First-principles data

Q: What does r2SCAN meta-GGA give for orthorhombic TiCu5Ag3 (Imm2)?
A: The atomic volume is 14.1 Å³/atom.

Q: What does DFT (PBEsol) give for rhombohedral Ba2AuN (R3m) (remark: without LO-TO splitting)?
A: The highest Γ-point phonon frequency is 337 cm^-1.

Task: estimate the vdW-DF-cx result for Mn_Ru (5-fold site) in orthorhombic LaRu2Sb2 (Cmme) (substituted fraction x = 1/12) (remark: doubtful: it includes the strain energy of another functional's geometry).
Answer: ΔE_sub 0.69 eV

Task: estimate the vdW-DF2 result for hexagonal MgCuP(11-20) (P63mc) (film thickness 5.9 Å) (remark: doubtful: it includes the strain energy of another functional's geometry).
Answer: surface energy 0.33 J m⁻²

Task: estimate the HSE06 hybrid DFT result for hexagonal Ga2AlSb3(10-10) (P63mc) (film thickness 3.7 Å).
Answer: ionization energy 5.44 eV

Q: What does r2SCAN meta-GGA give for trigonal U3O8 (P-31m) (remark: doubtful)?
A: The N(E) within ~0.4 eV of E_F is 0.477 states/eV per atom and the electron spin polarization in an energy window around E_F is 89.31 %.

Q: What does r2SCAN meta-GGA give for monoclinic Ag2ZnAlTe4 (C2)?
A: The a is 8.928 Å, the lattice constant b is 12.15 Å, the unit cell dimension c is 6.313 Å, the volumetric mass density is 5.613 g/cc, the mean nearest-neighbour distance is 2.668 Å and the mean nearest-neighbour (NN) distance of zinc for a coordination number of 4 is 2.642 Å.

Q: What does rVV10 give for orthorhombic Pt2B (Fddd)?
A: The N(E) within ~0.4 eV of E_F is 0.303 states/eV per atom.

Q: What does r2SCAN+D3(BJ) give for neutral v_As in rhombohedral Na4BaAs2 (R-3m) (supercell size: 28 atoms)?
A: The M_tot per cell is 1 Bohr magnetons and the maximum local spin moment is 0.037 Bohr magnetons.

Task: estimate the r2SCAN+SOC result for tetragonal USi2 (I41/amd).
Answer: atomic volume 17.6 Å³/atom
Experimentally, USi2 (I41/amd) has a volume of 18.14 Å³/atom (diffraction).

Q: What does HSE06 hybrid DFT give for monoclinic MgBeCd2Te4(010) (Cm) (film thickness 4.4 Å)?
A: The calculated band gap E_g is 3.21 eV.

Task: estimate the optB88-vdW result for Si_Ga in hexagonal BaZnGa (P-6m2) (substituted fraction x = 1/8) (remark: doubtful: it includes the strain energy of another functional's geometry).
Answer: ΔE_sub -0.18 eV

Q: What does r2SCAN meta-GGA give for Cu3Au-type MgPt3(111) (film thickness 11.3 Å)?
A: The mean nearest-neighbour distance is 2.741 Å, the film thickness (nucleus to nucleus) is 9.284 Å and the smallest interatomic separation is 2.721 Å.

Q: What does r2SCAN meta-GGA give for Ga_Si (next to 3 C and 1 Si) in rhombohedral Ge2SiC (R3m) (25% Ga doping)?
A: The N(E) within ~0.4 eV of E_F is 0.145 states/eV per atom.

Q: What does HSE06 hybrid DFT give for the (10-10) surface of UBi2O6 (P-3m1) (10.0 Å film)?
A: The calculated lowest direct bandgap is 3.111 eV.

Q: What does DFT (PBEsol) give for MgGa5O8 (F-43m)?
A: The E_f is -1.99 eV per atom.

Q: What does r2SCAN meta-GGA give for monoclinic NbPt6Ni2(001) (C2/m) (film thickness 11.5 Å)?
A: The N(E) within ~0.2 eV of E_F is 1.081 states/eV per atom.

Q: What does DFT (PBEsol) give for tetragonal Ir4Rh3 (I4/mmm)?
A: The lowest zone-center optical phonon frequency (negative if imaginary) is 71.56 cm^-1.

Task: estimate the MACE-MPA-0 (machine-learned potential) result for neutral v_O (next to 1 Al, 2 Ga and 1 Mg) in orthorhombic MgZnGa2Al2O8 (Imm2) (28-atom simulation cell, with respect to the elemental phases).
Answer: defect formation enthalpy ΔH_f 6.17 eV

Q: What does DFT (PBEsol) give for Hg_Cu in monoclinic CuAs3O8 (C2/m) (substituted fraction x = 1/4) (remark: doubtful)?
A: The lattice constant b is 5.358 Å, the unit cell dimension c is 7.381 Å, the average distance from the dopant site to its 2 nearest neighbors is 2.026 Å and the per-atom volume change ΔV/V_0 is 1.744 %.

Q: What does PET-MAD-S 1.6 (machine-learned potential) give for neutral v_Sb in tetragonal Ti5Ge2Sb (I4/mcm) (32-atom simulation cell, with respect to the elemental phases)?
A: The defect formation enthalpy ΔH_f is 4.70 eV.

Task: estimate the rVV10 result for a two-dimensional crystal of monoclinic ordered MgBr0.5I1.5 (Pm) (layer number N = 1).
Answer: electron affinity χ 2.94 eV

Task: estimate the r2SCAN+SOC result for N_C (site 2 of 2) in rhombohedral TiMoC (R3m) (substituted fraction x = 1/8).
Answer: ΔE_sub -1.26 eV

Q: What does DFT (PBEsol) give for CaBe2Ge2-type CeNi2As2?
A: The a is 4.170 Å and the unit cell dimension c is 9.155 Å.

Task: estimate the HSE06 hybrid DFT result for monoclinic NaGeF2Br (P21/m).
Answer: volumetric mass density 3.599 g/cc, mean nearest-neighbour distance 2.245 Å, a 6.685 Å, lattice constant b 3.830 Å, unit cell dimension c 7.911 Å and cell angle beta (conventional cell) 103.4 deg

Q: What does HSEsol give for tetragonal YRh2B2C(100) (I4/mmm) (film thickness 5.6 Å) (remark: doubtful: it includes the strain energy of another functional's geometry)?
A: The surface energy is 2.30 J m⁻².

Q: What does TPSS give for a neutral Al vacancy (14-fold site) in RuRh2Al3 (P4/mmm) (24-atom cell)?
A: The N(E) within ~0.4 eV of E_F is 0.507 states/eV per atom.

Q: What does r2SCAN meta-GGA give for the (001) surface of U2RuC2 (I4/mmm) (6.2 Å film)?
A: The N(E) within ~0.2 eV of E_F is 0.961 states/eV per atom, the electron spin polarization in an energy window around E_F is 91.64 % and the maximum local spin moment is 1.107 Bohr magnetons.

Task: estimate the HSE06 hybrid DFT result for hexagonal AuZn5(10-10) (P-62m) (film thickness 16.5 Å).
Answer: calculated band gap E_g 0.00 eV

Task: estimate the r2SCAN+rVV10 result for a neutral Ge-on-Ga antisite in Rh5Ga2Ge (Pbam) (32-atom cell, from the pure elements) (remark: doubtful: it includes the strain energy of another functional's geometry).
Answer: defect formation enthalpy ΔH_f 0.25 eV

Task: estimate the r2SCAN meta-GGA result for AgAl (P4/nmm).
Answer: a 2.856 Å, unit cell dimension c 16.23 Å, volumetric mass density 6.768 g/cc, mean nearest-neighbour distance 2.817 Å and smallest interatomic separation 2.798 Å

Task: estimate the HSE06 hybrid DFT result for orthorhombic CaNi2P4(010) (Fddd) (film thickness 6.9 Å).
Answer: N(E) within ~0.2 eV of E_F 0.317 states/eV per atom